IPPbSr, isolated sheet by DFT (PBEsol) → cell parameter a 4.239 Å, average nearest-neighbour interatomic distance 2.967 Å, thickness between the outermost atoms 5.263 Å
hexagonal K₆ZnS₄ (potassium zinc sulfide) in #186, +1.5% uniaxial strain parallel to [112̄0] by DFT (PBEsol) → cell parameter a 9.712 Å, cell length c 7.538 Å, density 2.288 g/cc, average nearest-neighbour interatomic distance 2.793 Å, shortest Zn–X distance (X in the first shell) 2.396 Å, longest center-to-vertex distance in the Zn coordination polyhedron 2.409 Å [experiment: unstrained K6ZnS4 (P63mc): a = 9.779, c = 7.623 Å (powder X-ray diffraction)]
tetragonal Pb₂HfO₄ (lead hafnium oxide) in #139, under 4 GPa pressure by DFT (PBE) → cell parameter a 4.096 Å, cell length c 12.82 Å, density 10.14 g/cc, average nearest-neighbour interatomic distance 2.154 Å, avg. NN distance at the Pb site (9 neighbors) 2.806 Å
rhombohedral Rb₂CrMo₃O₁₂ (rubidium chromium molybdenum oxide) in #166 by PBE+U → cell parameter a 7.312 Å, cell length c 17.47 Å
monoclinic ordered Ge₀.₅Sn₀.₅S₀.₇₅Se₀.₂₅ in #6, under 2 GPa pressure by DFT (PBEsol) → cell parameter a 6.735 Å, unit-cell parameter b 3.901 Å, cell length c 6.899 Å, density 5.414 g/cc, average nearest-neighbour interatomic distance 2.647 Å, shortest S–X distance (X in the first shell) 2.527 Å
ZrPt2NiSi4 in Pm, +2.4% uniaxial strain along [001] by DFT (PBEsol) → cell parameter a 5.599 Å, unit-cell parameter b 3.529 Å, cell length c 6.186 Å, density 8.864 g/cc, average nearest-neighbour interatomic distance 2.429 Å, shortest Zr–X distance (X in the first shell) 2.575 Å
hexagonal intermetallic HfCd₂ in #194 by DFT (PBEsol) → cell parameter a 5.594 Å, cell length c 8.921 Å, density 11.08 g/cc, average nearest-neighbour interatomic distance 2.887 Å, shortest Cd–X distance (X in the first shell) 2.699 Å, longest center-to-vertex distance in the Cd coordination polyhedron 3.244 Å
monoclinic ordered NiGe₀.₂₅Si₀.₇₅ in #4, under 4 GPa pressure by DFT (PBEsol) → cell parameter a 5.170 Å, unit-cell parameter b 5.546 Å, cell length c 6.632 Å, density 6.841 g/cc, average nearest-neighbour interatomic distance 2.267 Å, shortest Ge–X distance (X in the first shell) 2.313 Å
trigonal TaRu₂N₃ (tantalum ruthenium nitride) in #164, under 9 GPa pressure by r2SCAN meta-GGA → cell parameter a 3.208 Å, cell length c 6.574 Å, density 12.05 g/cc, average nearest-neighbour interatomic distance 2.124 Å, avg. NN distance at the Ru site (6 neighbors) 2.146 Å
trigonal HfZrMoN₃ (hafnium zirconium molybdenum nitride) in #156, +2.4% equibiaxial strain in (0001) by DFT-LDA → cell parameter a 3.103 Å, cell length c 15.92 Å, density 10.20 g/cc, average nearest-neighbour interatomic distance 2.205 Å, shortest Zr–X distance (X in the first shell) 2.243 Å, longest center-to-vertex distance in the Zr coordination polyhedron 2.301 Å
B20 manganese monosilicide in #198 by DFT (PBEsol) → cell parameter a 4.484 Å, density 6.116 g/cc, average nearest-neighbour interatomic distance 2.267 Å, minimum distance from Mn to any other atom 2.267 Å [experiment: a = 4.557 Å (cubic), density 5.9 g/cm³ (288 K)]
GeSi3O8 in C2, +1% biaxial strain in the (001) plane by r2SCAN meta-GGA → cell parameter a 7.139 Å, unit-cell parameter b 7.130 Å, cell length c 6.941 Å, density 2.678 g/cc, average nearest-neighbour interatomic distance 1.626 Å, shortest Ge–X distance (X in the first shell) 1.737 Å
trigonal ordered In₀.₇₅Ga₀.₂₅Se₀.₇₅S₀.₂₅ in #156 by PBE+D3(BJ) → cell parameter a 3.929 Å, cell length c 16.34 Å, density 5.193 g/cc, average nearest-neighbour interatomic distance 2.585 Å, shortest In–X distance (X in the first shell) 2.545 Å, longest center-to-vertex distance in the In coordination polyhedron 2.786 Å
trigonal AsHfI in #156, -2% equibiaxial strain in (0001) by PBE+D3(BJ) → cell parameter a 3.778 Å, cell length c 6.402 Å, density 7.982 g/cc, average nearest-neighbour interatomic distance 2.721 Å, shortest As–X distance (X in the first shell) 2.585 Å, longest center-to-vertex distance in the As coordination polyhedron 2.585 Å
Ag3SnP7 in P21/m by r2SCAN meta-GGA → cell parameter a 6.378 Å, unit-cell parameter b 11.13 Å, cell length c 6.531 Å, density 4.971 g/cc, average nearest-neighbour interatomic distance 2.310 Å, ∠(a, c) of the conventional cell 108.3 degrees [experiment: a = 6.36, b = 11.071, c = 6.518 Å (diffraction structure determination, on the paper's own axes)]
monoclinic ordered Sn₀.₅Ge₀.₂₅Si₀.₂₅ in #8, +1.6% uniaxial strain parallel to [100] by DFT (PBE) → cell parameter a 22.77 Å, unit-cell parameter b 4.307 Å, cell length c 7.093 Å, density 4.843 g/cc, average nearest-neighbour interatomic distance 2.562 Å, shortest Si–X distance (X in the first shell) 2.377 Å
Co2NiAl in Fm-3m, at 6 GPa by DFT (PBEsol) → cell parameter a 5.534 Å, density 7.979 g/cc, average nearest-neighbour interatomic distance 2.396 Å, avg. NN distance at the Co site (8 neighbors) 2.396 Å
trigonal CuZnO₂ (copper zinc oxide) in #156 by DFT-LDA → cell parameter a 3.131 Å, cell length c 5.186 Å, density 6.068 g/cc, average nearest-neighbour interatomic distance 1.912 Å
trigonal ScIn₂YN₄ (scandium indium yttrium nitride) in #156, -3% equibiaxial strain in (112̄0) by r2SCAN meta-GGA → cell parameter a 3.604 Å, cell length c 10.63 Å, density 5.647 g/cc, average nearest-neighbour interatomic distance 2.135 Å, shortest In–X distance (X in the first shell) 2.166 Å, longest center-to-vertex distance in the In coordination polyhedron 2.202 Å
orthorhombic AlTaO₄ (aluminum tantalate) in #36 by r2SCAN meta-GGA → cell parameter a 3.601 Å, unit-cell parameter b 16.00 Å, cell length c 4.941 Å, density 6.345 g/cc, average nearest-neighbour interatomic distance 1.833 Å [experiment: AlTaO4 (alumotantite, Pbcn): density 7.47 g/cm³]
hexagonal YCo₃B₂ (yttrium cobalt boride) in #191, +3% equibiaxial strain in (0001) by DFT (PBE) → cell parameter a 5.150 Å, cell length c 2.933 Å, density 7.081 g/cc, average nearest-neighbour interatomic distance 2.229 Å, shortest Y–X distance (X in the first shell) 2.933 Å, longest center-to-vertex distance in the Y coordination polyhedron 2.974 Å [experiment: unstrained YCo3B2 (P6/mmm): a = 5.051, c = 3.035 Å (diffraction)]
SnPtS2Se2 in P3m1, +1.2% uniaxial strain along [1-100] by r2SCAN+D3(BJ) → cell parameter a 3.710 Å, cell length c 22.98 Å, density 6.545 g/cc, average nearest-neighbour interatomic distance 2.530 Å, shortest Sn–X distance (X in the first shell) 2.571 Å, longest center-to-vertex distance in the Sn coordination polyhedron 2.687 Å
PtNiGe in I-4m2 by DFT (PBE) → cell parameter a 3.869 Å, cell length c 6.206 Å, density 11.67 g/cc, average nearest-neighbour interatomic distance 2.480 Å, shortest Ge–X distance (X in the first shell) 2.480 Å, longest center-to-vertex distance in the Ge coordination polyhedron 2.480 Å
HfZr3O8 in P-4m2 by DFT (PBEsol) → cell parameter a 3.578 Å, cell length c 10.33 Å, density 7.285 g/cc, average nearest-neighbour interatomic distance 2.072 Å, shortest O–X distance (X in the first shell) 2.064 Å, longest center-to-vertex distance in the O coordination polyhedron 2.075 Å